When TaRu<sub>3</sub> intermetallic in No. 221 is calculated with r²SCAN, the mean atomic volume is 14.6 Å³ per atom.

When SnAs<sub>2</sub>P<sub>2</sub>I<sub>2</sub> in No. 160 is calculated with DFT-LDA (remark: doubtful), the DOS within ~0.2 eV of E<sub>F</sub> is 0.213 states/eV per atom.

When CSi<sub>2</sub>O<sub>6</sub> in No. 21 is calculated with GGA-PBEsol, the calculated bandgap is 5.82 eV.

We ran HSE on TiZrPbSrO<sub>6</sub> in No. 25 and found that its calculated E<sub>g</sub> (direct) is 4.305 eV.

When Zr2SiGeO8 in Cm is calculated with r²SCAN, the mass density is 4.509 g/cm^3, the mean nearest-neighbour distance is 1.808 Å, the unit-cell parameter a is 12.16 Å, the unit cell dimension b is 3.759 Å, the lattice constant c is 6.942 Å and the angle β between the conventional lattice vectors a and c is 107.4 degrees.

We ran DFT-LDA on ordered Si<sub>0.5</sub>Ge<sub>0.5</sub> in No. 6 and found that its ΔE<sub>f</sub> is 0.03 eV per atom.

When Co<sub>2</sub>NiSi<sub>6</sub> (cobalt nickel silicide) in No. 139 (biaxially strained by -2.4% in the (001) plane) is calculated with GGA-PBEsol, the mean atomic volume is 12.4 Å³ per atom.

When ordered In<sub>0.75</sub>Ga<sub>0.25</sub>Se in No. 156 (-2% [11-20] uniaxial strain) is calculated with HSE06@PBE, the calculated E<sub>g</sub> (direct) is 1.130 eV.

We ran GGA-PBEsol on SnFeGe (tin iron germanide) in No. 46 (opposite spins on successive (100) layers) (remark: doubtful) and found that its DOS within ~0.4 eV of E<sub>F</sub> is 0.977 states/eV per atom and its ΔE relative to the FM-initialized calculation is 180.4 meV per Fe atom.

When SnSi<sub>2</sub> (tin silicide) in No. 12 (-1% [001] uniaxial strain) is calculated with GGA-PBEsol, the largest Sn–ligand distance in the first coordination shell is 2.761 Å and the average transverse strain is 0.287 %.

When HgZnTe2 in P3m1 is calculated with GGA-PBEsol, the mean atomic volume is 31.2 Å³ per atom.

When NbCoNi<sub>2</sub>Al<sub>2</sub> intermetallic in No. 38 is calculated with AM05, the DOS within ~0.2 eV of E<sub>F</sub> is 0.580 states/eV per atom.

We ran DFT-LDA on ordered Ta<sub>0.5</sub>Nb<sub>0.5</sub>N in No. 123 and found that its unit-cell parameter a is 3.071 Å, its lattice constant c is 4.334 Å, its mass density is 12.26 g/cm^3 and its mean nearest-neighbour distance is 2.167 Å.

When thortveitite-type cadmium pyroarsenate (biaxially strained by +0.75% in the (001) plane) is calculated with GGA-PBE, the mean atomic volume is 14.6 Å³ per atom. In the lab, unstrained Cd2As2O7 (C2/m) shows a volume of 13.55 Å³/atom (293 K, diffraction).

We ran MACE-MPA-0 (machine-learned potential) on Pb<sub>2</sub>BiTaO<sub>6</sub> (lead bismuth tantalum oxide) in No. 123 (remark: without LO-TO splitting) and found that its top zone-centre optical mode is 759 cm⁻¹.

When NbWS4 in P-6m2 is calculated with GGA-PBE, the DOS within ~0.2 eV of E<sub>F</sub> is 0.420 states/eV per atom.

When Sc<sub>2</sub>Sb<sub>2</sub>Se<sub>3</sub>Te<sub>3</sub> in No. 8 is calculated with PBE+D3(BJ), the mean bond length between the Sc site and its 6 nearest neighbours is 2.863 Å.

We ran SCAN on Na3YF6 in Fm-3m and found that its conduction-band effective mass is 0.61 m_0.

We ran PBEsol+D3 on CuAu-I Al<sub>0.5</sub>In<sub>0.5</sub>As (uniaxially strained by +1.6% along [110], zero transverse strain) and found that its conduction-band effective mass is 0.05 m_0.

When rhombohedral perovskite potassium niobate is calculated with DFT-LDA, the mean atomic volume is 12.4 Å³ per atom. Measurements on KNbO3 (P4mm) find a volume of 12.98 Å³/atom (diffraction).

When TaSi<sub>2</sub>C<sub>3</sub> in No. 156 (biaxially strained by -1.6% in the (0001) plane) is calculated with r²SCAN, the mean atomic volume is 11.3 Å³ per atom.

We ran SevenNet-0 (machine-learned potential) on AlSn intermetallic in No. 166 and found that its ΔE<sub>f</sub> is 0.14 eV per atom.

When Eu<sub>3</sub>CoO<sub>4</sub> (europium cobalt oxide) in No. 221 is calculated with PBEsol+U, the DOS within ~0.2 eV of E<sub>F</sub> is 1.097 states/eV per atom, the spin polarization P close to the Fermi level is 31.53 % and the largest on-site spin moment is 6.584 μB.

We ran optB88-vdW on Mo3ReS8 in Pmm2 ((010) biaxial strain, ε∥ = -3%, ε⊥ = 0) and found that its DOS within ~0.4 eV of E<sub>F</sub> is 0.220 states/eV per atom.

When MoCr<sub>3</sub>O<sub>8</sub> (molybdenum chromium oxide) in No. 65 (pressure: 6 GPa) is calculated with GGA-PBE, the calculated bandgap is 0.00 eV.

When Sr<sub>2</sub>ZrNbO<sub>6</sub> (strontium zirconium niobium oxide) in No. 123 (pressure: 1.5 GPa) is calculated with GGA-PBE, the mean atomic volume is 13.8 Å³ per atom.

When rubidium cadmium fluoride in No. 221 (biaxially strained by -1.5% in the (110) plane) is calculated with GGA-PBE, the lowest zone-center optical phonon frequency (negative if imaginary) is 51.37 cm⁻¹, the mean high-frequency relative permittivity is 2.394 and the long-wavelength refractive index n<sub>∞</sub> averaged over polarisation directions is 1.547.

When cubic perovskite lanthanum manganite is calculated with RPBE, the total magnetic moment per atom is 0.73 μ_B/atom.

We ran GGA-PBE on Ni<sub>2</sub>KPBr in No. 107 (pressure: 4 GPa) and found that its DOS within ~0.2 eV of E<sub>F</sub> is 0.679 states/eV per atom.

When HfV<sub>3</sub>N<sub>4</sub> (hafnium vanadium nitride) in No. 123 is calculated with GFN1-xTB (tight binding) (remark: without LO-TO splitting), the top zone-centre optical mode is 555 cm⁻¹.

We ran DFT-LDA on CdBaPF in No. 129 (biaxially strained by +1.5% in the (001) plane) and found that its mean atomic volume is 21.1 Å³ per atom.

We ran r²SCAN on MoGe<sub>2</sub>C<sub>3</sub> in No. 186 and found that its calculated bandgap is 0.00 eV.